Benchmark for NaScGe2O6 pyroxene

### Volume
| source | value | notes |
|---|---|---|
| DFT-PBE | 12.97 Å³/atom | calculated |
| MACE-MPA-0 (machine-learned potential) | 13.04 Å³/atom | calculated |
| DFT-HSE06 | 12.56 Å³/atom | calculated |
| DFT-r2SCAN | 12.42 Å³/atom | calculated |
| r²SCAN+rVV10 | 12.26 Å³/atom | calculated |
| r²SCAN+D3(BJ)-ATM | 12.28 Å³/atom | calculated |
| DFT-PBEsol | 12.45 Å³/atom | calculated |
| expt. | 12.38 Å³/atom | 293 K, diffraction |

### Bulk modulus
| source | value | notes |
|---|---|---|
| DFT-r2SCAN | 82 GPa | calculated |
| expt. | 79 GPa | single crystal, single-crystal X-ray diffraction in a diamond-anvil cell |